Pb2GeSe3 in P-3m1, No. 164; DFT (LDA) (remark: doubtful); elastic stiffness c44: 60.17 GPa; polycrystalline Poisson's ratio ν (Hill average): 0.238; longitudinal sound speed in the polycrystalline material: 3.788 km/s; transverse sound velocity v_t of the polycrystalline aggregate: 2.223 km/s; θ_D^el: 251.0 K
Zr3TeSe3S2 in R3; PET-OMAD-S (machine-learned potential); elastic stiffness c44: 10.70 GPa; polycrystalline Poisson's ratio ν (Hill average): 0.191; longitudinal sound speed in the polycrystalline material: 3.209 km/s; transverse sound velocity v_t of the polycrystalline aggregate: 1.983 km/s; θ_D^el: 222.6 K
Ni6PtFe in P4/mmm, No. 123; PET-OMat-S (machine-learned potential); elastic stiffness c44: 120.8 GPa; polycrystalline Poisson's ratio ν (Hill average): 0.300; longitudinal sound speed in the polycrystalline material: 5.368 km/s; transverse sound velocity v_t of the polycrystalline aggregate: 2.870 km/s; θ_D^el: 422.1 K
ordered Mg0.5Cd0.5Se in P3m1, No. 156; PET-OMat-S (machine-learned potential); elastic stiffness c44: 14.43 GPa
TiMgO3 in R-3, No. 148, on the lattice of MgSiO3; MACE-MPA-0 (machine-learned potential); elastic stiffness c44: 119.1 GPa
VZr2C in P6_3/mmc, No. 194; PET-OMat-S (machine-learned potential); elastic stiffness c44: 35.47 GPa; polycrystalline Poisson's ratio ν (Hill average): 0.331; longitudinal sound speed in the polycrystalline material: 5.347 km/s; transverse sound velocity v_t of the polycrystalline aggregate: 2.685 km/s; θ_D^el: 353.7 K
fcc Pt; DFT-PBEsol; elastic stiffness c44: 78.54 GPa; vs experimental value: C44 = 73.4 GPa (single crystal, 300 K, inelastic X-ray scattering)
AuCuSn2 in P-3m1; MACE-MPA-0 (machine-learned potential); elastic stiffness c44: 22.47 GPa
LiNbO3-type SnMnO3; MACE-MPA-0 (machine-learned potential) (remark: not the ground state); elastic stiffness c44: 66.56 GPa; polycrystalline Poisson's ratio ν (Hill average): 0.326; longitudinal sound speed in the polycrystalline material: 6.606 km/s; transverse sound velocity v_t of the polycrystalline aggregate: 3.356 km/s; θ_D^el: 483.6 K
Zn3Cd3S5Se in P3m1, No. 156; Stillinger-Weber (force field); elastic stiffness c44: 35.69 GPa; polycrystalline Poisson's ratio ν (Hill average): 0.275; longitudinal sound speed in the polycrystalline material: 5.186 km/s; transverse sound velocity v_t of the polycrystalline aggregate: 2.890 km/s; θ_D^el: 338.1 K
BeCd2Se3 in P3m1, No. 156; PET-OMAD-S (machine-learned potential); elastic stiffness c44: 16.54 GPa; polycrystalline Poisson's ratio ν (Hill average): 0.350; longitudinal sound speed in the polycrystalline material: 3.868 km/s; transverse sound velocity v_t of the polycrystalline aggregate: 1.856 km/s; θ_D^el: 214.8 K
CrTaN2 in P-6m2, No. 187; MACE-MPA-0 (machine-learned potential); elastic stiffness c44: 54.51 GPa; polycrystalline Poisson's ratio ν (Hill average): 0.273; longitudinal sound speed in the polycrystalline material: 5.645 km/s; transverse sound velocity v_t of the polycrystalline aggregate: 3.154 km/s; θ_D^el: 484.5 K